DFT results

| crystal | symmetry | theory | result | experiment |
|---|---|---|---|---|
| Mg3Rh2Al7 | C2/c, #15 | r2SCAN meta-GGA | energy of formation -0.44 eV per atom | - |
| BaCu2F8 | I422, #97 | r2SCAN meta-GGA | mean Bader charge (Ba) 1.79 e; mean Bader charge (Cu) 1.59 e; mean Bader charge (F) -0.62 e | - |
| Ag2CrTi2S6 | C2/m, #12 | HSE06 hybrid DFT | computed least direct gap 1.15 eV | - |
| Sr2Cu2TeO6Br2 | P2_1/c, #14 | r2SCAN meta-GGA | volume 17.8 Å³ per atom | volume 17.55 Å³/atom (291 K, diffraction) |
| TbPt2Sn | P63/mmc | r2SCAN meta-GGA | mean Bader basin volume (Tb) 15.8 Å³; mean Bader basin volume (Pt) 23.0 Å³; mean Bader basin volume (Sn) 19.1 Å³ | - |
| TiPdPb | F-43m, #216 | r2SCAN meta-GGA | elastic constant (C11) 162 GPa; elastic constant (C12) 97.5 GPa; elastic constant (C44) 47.8 GPa | - |
| Rb2NbNiS4 | Fddd, #70 | r2SCAN+rVV10 | net moment 0.00 μB per atom | - |
| Sr2BiIrO6 | P2_1/c, #14 | HSE06 hybrid DFT | sizes of the largest moments within atomic spheres (Ir) 0.91 μB; sizes of the largest moments within atomic spheres (O) 0.14 μB | - |
| Sr2Cu2SbP | P-6m2, #187 | r2SCAN meta-GGA | sunlight absorbed by an opaque piece 61 %; daylight through a 10 nm film 24 %; width of hyperbolic range 0.00 eV; mean interband ε2 from 800 to 2500 nm 0.44 | - |
| Rb2SnBr6 | I4/m | r2SCAN+rVV10 | electrons per atom (filled shells, Rb 4p) 6.0; band centre from the valence band top (filled shells, Rb 4p) -9.28 eV; electrons per atom (filled shells, Sn 5s) 1.2; band centre from the valence band top (filled shells, Sn 5s) -7.39 eV; electrons per atom (filled shells, Sn 5p) 1.9; electrons per atom (filled shells, Br 4p) 5.4 | - |
| praseodymium indate perovskite | - | r2SCAN meta-GGA | field gradient Vzz (In) -2.33 ×10²¹ V/m²; field gradient's asymmetry (In) 0.92; quadrupole coupling size (In) 43.5 MHz; highest NQR line (In) 6.72 MHz | - |
| Sr2AsH | P2_1/c, #14 | r2SCAN+rVV10 | hole mass (at 14° from [10−1]) 0.45 m_e; hole mass (along b) 0.77 m_e; hole mass (at 16° from [101]) 4.1 m_e | - |
| Co2PdSe6 | C2/m, #12 | r2SCAN+rVV10 | permittivity at 633 nm (ε1) 3.1; permittivity at 633 nm (ε2) 18 | - |
| Al4Sb3As | P-43m | r2SCAN+rVV10 | mean Bader charge (Al) 1.88 e; mean Bader charge (Sb) -1.84 e; mean Bader charge (As) -2.00 e | - |
| CaZrMn4Si4 | P4/mmm, #123 | r2SCAN meta-GGA | interband ε2 (0.5 eV) 42; interband ε2 (0.75 eV) 29; interband ε2 (1 eV) 31; interband ε2 (1.25 eV) 29; interband ε2 (1.5 eV) 25; interband ε2 (2 eV) 18 | - |
| Sr3SnH2 | Cmcm | r2SCAN+rVV10 | hole mass (along a) 0.33 m_e; hole mass (along b) 1.5 m_e; hole mass (along c) 4.0 m_e | - |